- C6H10N4O (P-1), at 1 GPa: rVV10 (remark: doubtful) hole mass (harmonic mean over directions) 3.931 m_e
- CsZrI3 (P63/mmc): PBEsol volume 37.9 Å³ per atom
- Al6C3N2 (R-3m), at 6 GPa: r2SCAN lattice constant a 3.219 Å, lattice constant c 39.80 Å, density 3.151 g/cm³, mean distance to the nearest neighbour 1.881 Å, shortest distance from Al to its first shell of neighbours 1.802 Å, longest distance from Al to its first shell of neighbours 1.983 Å [expt.: Al6C3N2 (R-3m) at ambient pressure: a = 3.248, c = 40.03 Å (X-ray diffraction), density 3.076 g/cm³ (X-ray density, X-ray diffraction)]
- Sc6WO12 (R-3), -1.2% biaxial strain in the (0001) plane: HSE06 lattice constant a 9.145 Å, lattice constant c 8.817 Å, density 5.036 g/cm³, mean distance to the nearest neighbour 1.982 Å, shortest distance from O to its first shell of neighbours 1.912 Å, longest distance from O to its first shell of neighbours 2.199 Å [expt.: unstrained Sc6WO12 (R-3): a = 9.21, c = 8.73 Å]
- beta-acetonitrile (C2H3N) (Cmc21), at 4 GPa: rVV10 mean electron mass 0.96 electron masses
- FeGaO3 (P63/mmc), all spins aligned parallel: LDA+U net moment 1.00 μB per atom [expt.: FeGaO3 (orthorhombic Pc2_1n, Pna21): saturation moment per atom 0.09 μB (ceramic, 5 K, vibrating sample magnetometry)]
- Fe2Co2Pt5Au3 (Cm): HISS calculated band gap 0.00 eV
- GdTaO4 (P2/c): HSE06 largest spin moment on one atom 6.843 μB